First-principles data

When MnInF3 [Pm-3m] is calculated with r2SCAN+U, the largest atomic moment is 4.26 μB, the magnetisation is 0.00 T and the lead of parallel spins over the best other order is -26 meV per magnetic atom.
When Sn1 Ti2 Zr1 [P42/mmc, #131] is calculated with r2SCAN, the largest atomic moment is 0.94 μB, the magnetisation is 0.00 T, the size of the spin polarisation at Fermi level is 0.0 % and the lead of parallel spins over the best other order is -20 meV per magnetic atom.
When C2 Si2 U3 [I4/mmm, #139] is calculated with r2SCAN (remark: the magnetic order is undecided), the largest atomic moment is 2.17 μB and the size of the spin polarisation at Fermi level is 78 %.
We ran r2SCAN on V4Rh7Ga4 [P-43m] and found that its largest atomic moment is 1.48 μB, its magnetisation is 0.00 T, its size of the spin polarisation at Fermi level is 0.0 % and its lead of parallel spins over the best other order is -43 meV per magnetic atom.
We ran r2SCAN on Co1 Ni2 O6 Te1 [R3, #146] and found that its largest atomic moment is 2.53 μB, its magnetisation is 0.00 T and its lead of parallel spins over the best other order is -19 meV per magnetic atom.
We ran r2SCAN+rVV10 on Li4 Mn3 Ni3 O10 [P-1, #2] and found that its largest atomic moment is 3.22 μB, its magnetisation is 0.47 T and its lead of parallel spins over the best other order is -63 meV per magnetic atom.
We ran r2SCAN on YSc2Si2 [P4/mbm] and found that its largest atomic moment is 0.17 μB, its magnetisation is 0.11 T, its size of the spin polarisation at Fermi level is 33 % and its lead of parallel spins over the best other order is 5 meV per magnetic atom.
When Ag2 Ni1 O2 [C2/m, #12] is calculated with r2SCAN (remark: the magnetic order is undecided), the largest atomic moment is 0.89 μB, the magnetisation is 0.00 T, the size of the spin polarisation at Fermi level is 0.0 % and the lead of parallel spins over the best other order is 0.0 meV per magnetic atom.
We ran r2SCAN on sodium copper trifluoride perovskite and found that its largest atomic moment is 0.75 μB, its magnetisation is 0.00 T and its lead of parallel spins over the best other order is -25 meV per magnetic atom.
When Co2 Ga1 Ge1 Mn4 [C2, #5] is calculated with r2SCAN (remark: the magnetic order is undecided), the largest atomic moment is 3.46 μB, the magnetisation is 1.87 T, the size of the spin polarisation at Fermi level is 12 % and the lead of parallel spins over the best other order is 0.0 meV per magnetic atom.
When AcOsO4 [Cmc21] is calculated with r2SCAN, the largest atomic moment is 1.13 μB, the magnetisation is 0.00 T and the lead of parallel spins over the best other order is -219.3 meV per magnetic atom.
We ran r2SCANh on Sr2CrOsO6 [P4/mcc] and found that its largest atomic moment is 2.32 μB, its magnetisation is 0.00 T and its lead of parallel spins over the best other order is -224 meV per magnetic atom. Experiment gives Sr2CrOsO6 (R-3) an ordered moment of 2.03 μB (for Cr, give or take 0.3, at 2 K, by neutron diffraction, on a powder). Experiment gives Sr2CrOsO6 (R-3) a saturation moment per atom of 0.022 μB (polycrystal, 4.5 K, vibrating-sample magnetometry up to 35 T).
When Li5EuPbSn [P4/mmm] is calculated with r2SCAN, the largest atomic moment is 6.85 μB, the magnetisation is 0.00 T, the size of the spin polarisation at Fermi level is 0.0 % and the lead of parallel spins over the best other order is -40 meV per magnetic atom.
When Ag1 As2 Li1 Mn2 [P4222, #93] is calculated with r2SCAN, the largest atomic moment is 4.15 μB, the magnetisation is 0.00 T and the lead of parallel spins over the best other order is -307 meV per magnetic atom.
We ran r2SCAN+rVV10 on Cl4 H4 Mo1 N1 [C2, #5] and found that its largest atomic moment is 1.67 μB and its magnetisation is 0.00 T.
We ran r2SCAN on Al1 Nb1 Ti1 V1 [F-43m, #216] and found that its largest atomic moment is 2.10 μB, its magnetisation is 0.18 T and its size of the spin polarisation at Fermi level is 99 %.
We ran r2SCAN on KCrAs [P4/nmm] and found that its largest atomic moment is 3.37 μB, its magnetisation is 0.00 T, its size of the spin polarisation at Fermi level is 0.0 % and its lead of parallel spins over the best other order is -9 meV per magnetic atom.
When Cu3 Li1 Te4 V1 [P-43m, #215] is calculated with r2SCAN, the largest atomic moment is 1.41 μB, the magnetisation is 0.05 T, the size of the spin polarisation at Fermi level is 100 % and the lead of parallel spins over the best other order is 12 meV per magnetic atom.
When Co2 Ni1 S4 V1 [P-42m, #111] is calculated with r2SCAN (remark: the magnetic order is undecided), the largest atomic moment is 1.95 μB, the magnetisation is 0.40 T, the size of the spin polarisation at Fermi level is 95 % and the lead of parallel spins over the best other order is 3 meV per magnetic atom.
We ran r2SCAN+U+rVV10 on TlCrF3 [P3121] and found that its largest atomic moment is 3.10 μB, its magnetisation is 0.62 T and its lead of parallel spins over the best other order is 12.9 meV per magnetic atom.
When O8 Pa1 Th3 [R-3m, #166] is calculated with r2SCAN, the largest atomic moment is 0.77 μB, the magnetisation is 0.07 T and the lead of parallel spins over the best other order is 16 meV per magnetic atom.
When potassium ferrite [C2/c, #15] is calculated with r2SCAN+U, the largest atomic moment is 3.67 μB, the magnetisation is 0.00 T and the lead of parallel spins over the best other order is -109.3 meV per magnetic atom. In experiments on KFeO2 (Pbca), the ordered moment is 3.91 μB (for Fe, neutron powder diffraction).
We ran r2SCAN on Na2FeO(PO4) [Pbcn] and found that its largest atomic moment is 3.62 μB, its magnetisation is 0.00 T and its lead of parallel spins over the best other order is -202.3 meV per magnetic atom.
We ran r2SCAN on Cs1 Fe1 P2 Zn1 [I-4m2, #119] and found that its largest atomic moment is 3.18 μB, its magnetisation is 0.00 T and its lead of parallel spins over the best other order is -471 meV per magnetic atom.
When AgCoF3 [C2/c] is calculated with r2SCAN+U, the largest atomic moment is 2.63 μB, the magnetisation is 0.00 T and the lead of parallel spins over the best other order is -34 meV per magnetic atom.
When Cl6 Fe1 Ni1 Rb2 [P4/mmm, #123] is calculated with r2SCAN+U+rVV10, the largest atomic moment is 3.56 μB, the magnetisation is 0.00 T and the lead of parallel spins over the best other order is -101 meV per magnetic atom.
When Fe2 Se4 Si1 [Pnma, #62] is calculated with r2SCAN+rVV10, the largest atomic moment is 3.39 μB, the magnetisation is 0.00 T and the lead of parallel spins over the best other order is -92 meV per magnetic atom. When Fe2 Se4 Si1 (Pnma) is measured, the ordered moment is 4.04 μB (olivine-type orthorhombic, for Fe, 80 K, powder neutron diffraction).
When CrWF6 [Fm-3m] is calculated with r2SCAN+U, the largest atomic moment is 2.36 μB, the magnetisation is 0.00 T and the lead of parallel spins over the best other order is -102 meV per magnetic atom.
We ran r2SCAN on lithium hexafluoroiridate(IV) [P-31m, #162] and found that its largest atomic moment is 0.52 μB, its magnetisation is 0.00 T and its lead of parallel spins over the best other order is -4 meV per magnetic atom.
We ran r2SCAN+U on Mn2Si2O7 [Cm] and found that its largest atomic moment is 3.26 μB, its magnetisation is 0.00 T and its lead of parallel spins over the best other order is -5 meV per magnetic atom.
When Cu2 La1 O8 Pd4 [I4/mmm, #139] is calculated with r2SCAN (remark: the magnetic order is undecided), the largest atomic moment is 0.36 μB, the magnetisation is 0.05 T, the size of the spin polarisation at Fermi level is 100 % and the lead of parallel spins over the best other order is 3 meV per magnetic atom.
When MnGaO3 [C2/m] is calculated with r2SCAN+U+rVV10, the largest atomic moment is 3.37 μB, the magnetisation is 0.00 T and the lead of parallel spins over the best other order is -26.1 meV per magnetic atom.